Crystal	Space group	System	Theory	Remark	Result	measured
CdTa2O6 (cadmium metatantalate)	P4_2/mnm, no. 136	at the lattice parameters of ZnTa2O6	HSE06	-	calculated smallest direct gap 4.537 eV	-
Cu2CdIn2Se5	Cm, no. 8	ε_biax = +1.6% in the (001) plane, all other strains zero	PBE0	-	calculated smallest direct gap 1.173 eV	-
TlPbI3	Cmcm	+3.6% biaxial strain in the (001) plane	HSE06@PBE	-	calculated smallest direct gap 2.712 eV	unstrained TlPbI3 (Cmcm): band gap 2.25 eV (single crystal)
C10H8Br2Fe	P2_1, no. 4	under an applied pressure of 1 GPa	SCAN+rVV10	-	calculated smallest direct gap 3.194 eV	-
CsInBiH	P3m1, no. 156	(0001)-plane biaxial strain: -1%	HSE06	doubtful	calculated smallest direct gap 0.562 eV	-
C10H6Br2N2O4	P-1, no. 2	under an applied pressure of 2 GPa	HSE06+D3	-	calculated smallest direct gap 2.360 eV	-
Mg2PN3	Cmc21	-1.2% uniaxial strain along [010]	HSE06	-	calculated smallest direct gap 5.858 eV; elastic strain energy 1.110 meV atom⁻¹; uniaxial stress σ (positive in tension) -2.676 GPa	-
KSnSb	P6_3mc, no. 186	-	LDA	-	calculated smallest direct gap 0.369 eV	-
Hg4Zn2SeTe5	Cm, no. 8	-	M06-SX	-	calculated smallest direct gap 0.485 eV	-
C14H4S12	P-1, no. 2	-	HSE06+D3(BJ)	-	calculated smallest direct gap 2.024 eV	-
Pb4H6Cl10Si4	P-1, no. 2	-	rVV10	-	calculated smallest direct gap 1.905 eV	-
CsPdO6Br	P312	-	HSE06	-	calculated smallest direct gap 3.030 eV	-
Al8N2P4SbAs	Fmm2, no. 42	under uniaxial strain of +3% in the [001] direction	HSE06	-	calculated smallest direct gap 0.691 eV	-
Cs4MgCdGe2	C2/m	-	r2SCAN	-	calculated smallest direct gap 0.451 eV	-
rock-salt aluminium nitride	-	under uniaxial strain of +0.75% in the [001] direction	PBEsol	-	calculated smallest direct gap 5.568 eV	AlN (F-43m): smallest direct gap 5.93 eV (film, spectroscopic ellipsometry)
MgZn3Hg2Te6	C2, no. 5	(001)-plane biaxial strain: +1.6%	revM11	-	calculated smallest direct gap 5.473 eV	-